Simulation summary

Within GGA-PBEsol, WC-type MoP (at 8 GPa) is found to have a single-crystal elastic constant C13 of 196.7 GPa, a single-crystal elastic constant C33 of 570.9 GPa, a single-crystal elastic constant C44 of 205.4 GPa, an isotropic Poisson ratio (VRH) of 0.257, a longitudinal wave speed cL in a polycrystal of 7.928 km/s and a polycrystalline transverse sound velocity of 4.537 km/s.

GaBAsSb (space group R3m) was studied in GGA-PBEsol, where its single-crystal elastic constant C13 equals 33.66 GPa, its single-crystal elastic constant C33 equals 192.3 GPa, its single-crystal elastic constant C44 equals 48.89 GPa, its isotropic Poisson ratio (VRH) equals 0.216, its estimated Vickers hardness (empirical correlation) equals 8.800 GPa and its longitudinal wave speed cL in a polycrystal equals 5.321 km/s.

Within GGA-PBEsol, ScInN2 (space group P-4m2) (+1% biaxial strain in the (001) plane) is found to have a single-crystal elastic constant C13 of 120.6 GPa, a single-crystal elastic constant C33 of 151.8 GPa, a single-crystal elastic constant C44 of 62.29 GPa, a strain energy Es of 1.046 meV per atom, a mean in-plane stress σ∥ (positive = tensile) of 1.207 GPa and an isotropic Poisson ratio (VRH) of 0.354.

hexagonal TiAgAl₂ (space group P6̄m2, #187) was studied in GGA-PBEsol, where its single-crystal elastic constant C13 equals 71.44 GPa, its single-crystal elastic constant C33 equals 231.4 GPa, its single-crystal elastic constant C44 equals 70.39 GPa, its direction-averaged ωp equals 3.744 eV, its in-plane Drude plasma frequency equals 4.359 eV and its directionally averaged resistivity–mean free path product equals 17.51 10⁻¹⁶ Ω m².

trigonal AgCuGa (space group P3m1, #156) was studied in r²SCAN, where its single-crystal elastic constant C13 equals 73.74 GPa, its single-crystal elastic constant C33 equals 178.2 GPa, its single-crystal elastic constant C44 equals 22.16 GPa, its direction-averaged ωp equals 8.640 eV, its in-plane Drude plasma frequency equals 8.793 eV and its Drude plasma frequency for light polarized along c equals 8.325 eV.

wurtzite ZnS (at 7.5 GPa) was studied in GGA-PBEsol, where its single-crystal elastic constant C13 equals 78.65 GPa, its single-crystal elastic constant C33 equals 186.3 GPa, its single-crystal elastic constant C44 equals 26.13 GPa, its isotropic Poisson ratio (VRH) equals 0.368, its longitudinal wave speed cL in a polycrystal equals 5.803 km/s and its polycrystalline transverse sound velocity equals 2.649 km/s. Experimentally, ZnS (P63mc) at ambient pressure has a C13 of 50.9 GPa, a C33 of 140 GPa (single crystal, ultrasonic), a C44 of 28.6 GPa and a Poisson's ratio of 0.31 (single crystal). Experimentally, ZnS (phase not stated) at ambient pressure has a longitudinal speed of sound of 5.47 km/s. Experimentally, ZnS (sphalerite, F-43m) at ambient pressure has a transverse speed of sound of 2.56 km/s (mean value for mineral).

Within r²SCAN, trigonal AgCuTi (space group P3m1, #156) is found to have a single-crystal elastic constant C13 of 95.27 GPa, a single-crystal elastic constant C33 of 191.8 GPa, a single-crystal elastic constant C44 of 38.38 GPa, a direction-averaged ωp of 4.580 eV, an in-plane Drude plasma frequency of 5.140 eV and a Drude plasma frequency for light polarized along c of 3.176 eV.

tetragonal Ti₂RuAl (space group P4/mmm, #123) was studied in r²SCAN, where its single-crystal elastic constant C13 equals 139.8 GPa, its single-crystal elastic constant C33 equals 193.3 GPa, its single-crystal elastic constant C44 equals 84.34 GPa, its isotropic Poisson ratio (VRH) equals 0.331, its longitudinal wave speed cL in a polycrystal equals 6.325 km/s and its polycrystalline transverse sound velocity equals 3.176 km/s.

Within GGA-PBEsol, AlB2-type VB2 (space group P6/mmm) is found to have a single-crystal elastic constant C13 of 134.5 GPa, a single-crystal elastic constant C33 of 511.5 GPa, a single-crystal elastic constant C44 of 243.0 GPa, an isotropic Poisson ratio (VRH) of 0.167, a longitudinal wave speed cL in a polycrystal of 11.06 km/s and a polycrystalline transverse sound velocity of 6.993 km/s.

HfTiGe2 (space group P4/mmm) was studied in r²SCAN, where its single-crystal elastic constant C13 equals 42.98 GPa, its single-crystal elastic constant C33 equals 266.4 GPa, its single-crystal elastic constant C44 equals 23.96 GPa, its direction-averaged ωp equals 2.611 eV, its in-plane Drude plasma frequency equals 2.598 eV and its Drude plasma frequency for light polarized along c equals 2.637 eV.

Within GGA-PBEsol, hexagonal ZrMoN₂ (space group P6̄m2, #187) is found to have a single-crystal elastic constant C13 of 231.2 GPa, a single-crystal elastic constant C33 of 437.4 GPa, a single-crystal elastic constant C44 of 148.4 GPa, a direction-averaged ωp of 3.395 eV, an in-plane Drude plasma frequency of 3.538 eV and a Drude plasma frequency for light polarized along c of 3.090 eV.

tetragonal MoW₂ (space group I4/mmm, #139) (on the lattice of NbW2) was studied in LDA, where its single-crystal elastic constant C13 equals 168.2 GPa, its single-crystal elastic constant C33 equals 472.9 GPa, its single-crystal elastic constant C44 equals 118.1 GPa, its isotropic Poisson ratio (VRH) equals 0.292, its longitudinal wave speed cL in a polycrystal equals 5.251 km/s and its polycrystalline transverse sound velocity equals 2.846 km/s.

tetragonal TiAgIr₂ (space group P4/mmm, #123) was studied in r²SCAN, where its single-crystal elastic constant C13 equals 199.3 GPa, its single-crystal elastic constant C33 equals 336.0 GPa, its single-crystal elastic constant C44 equals 144.3 GPa, its direction-averaged ωp equals 4.289 eV, its in-plane Drude plasma frequency equals 4.636 eV and its Drude plasma frequency for light polarized along c equals 3.493 eV.

Within GGA-PBEsol, trigonal ordered In₀.₅Al₀.₅P (space group P3m1, #156) (-3% biaxial strain in the (0001) plane) is found to have a single-crystal elastic constant C13 of 51.91 GPa, a single-crystal elastic constant C33 of 176.1 GPa, a single-crystal elastic constant C44 of 28.08 GPa, a strain energy Es of 21.79 meV per atom, a mean in-plane stress σ∥ (positive = tensile) of -5.230 GPa and an isotropic Poisson ratio (VRH) of 0.319.

TaTiW2 (space group P4/mmm) was studied in GGA-PBEsol, where its single-crystal elastic constant C13 equals 192.0 GPa, its single-crystal elastic constant C33 equals 318.8 GPa, its single-crystal elastic constant C44 equals 65.45 GPa, its direction-averaged ωp equals 8.052 eV, its in-plane Drude plasma frequency equals 7.959 eV and its Drude plasma frequency for light polarized along c equals 8.236 eV.

hexagonal WP (space group P6̄m2, #187) was studied in GGA-PBEsol, where its single-crystal elastic constant C13 equals 188.8 GPa, its single-crystal elastic constant C33 equals 545.1 GPa, its single-crystal elastic constant C44 equals 190.1 GPa, its isotropic Poisson ratio (VRH) equals 0.257, its longitudinal wave speed cL in a polycrystal equals 6.068 km/s and its polycrystalline transverse sound velocity equals 3.470 km/s.